Calculated properties

LiCuSc2S4 (space group I-42m) | LDA | GH: 11.67 GPa | Young's modulus (Voigt–Reuss–Hill average): 32.89 GPa | elastic stiffness coefficient c11: 73.81 GPa | elastic stiffness coefficient c12: 59.75 GPa | elastic stiffness coefficient c13: 53.97 GPa
VInAsF6 (space group P3) | PBEsol (remark: doubtful) | electron band mass: 1.36 mₑ
Ba2SbBr (space group R-3m) | PET-OMAD-S (machine-learned potential) | elastic stiffness coefficient c44: 17.60 GPa | ν (Hill average): 0.246 | speed of sound (longitudinal, polycrystalline): 2.885 km/s | polycrystalline transverse sound velocity: 1.675 km/s | Debye temperature from elastic wave velocities: 160.8 K
Cs2OsO2F4 (space group C2/m), -1.2% uniaxial strain along [001] | r²SCAN | static dielectric constant: 7.3
KLu2FeSe6 (space group R-3) | PBEsol | net magnetization: 0.23 μB/atom
δ-Pd2Al3, at 1.5 GPa | TM | DOS near EF (about ±0.2 eV): 0.236 states/eV per atom
MgCd4S2Se3 (space group Imm2) | LDA | E_f: -0.72 eV atom⁻¹
CaRuZn2 (space group P4/mmm) | PBEsol | E_f: -0.05 eV atom⁻¹
TiO2(B) (space group C2/m), +0.5% uniaxial strain along [010] | PET-MAD-S 1.6 (machine-learned potential) | atomic volume: 11.9 Å3/atom [observed: unstrained TiO2 (P42/mnm): volume = 10.39 Å³/atom (diffraction)]
LaAg2GeSi (space group I4mm), +1.2% biaxial strain in the (001) plane | r²SCAN | atomic volume: 20.6 Å3/atom
V2O (space group P-3m1) | r²SCAN | atomic volume: 10.4 Å3/atom
BaSrInAsO6 (space group F-43m) | HSE06 | computed energy gap: 2.08 eV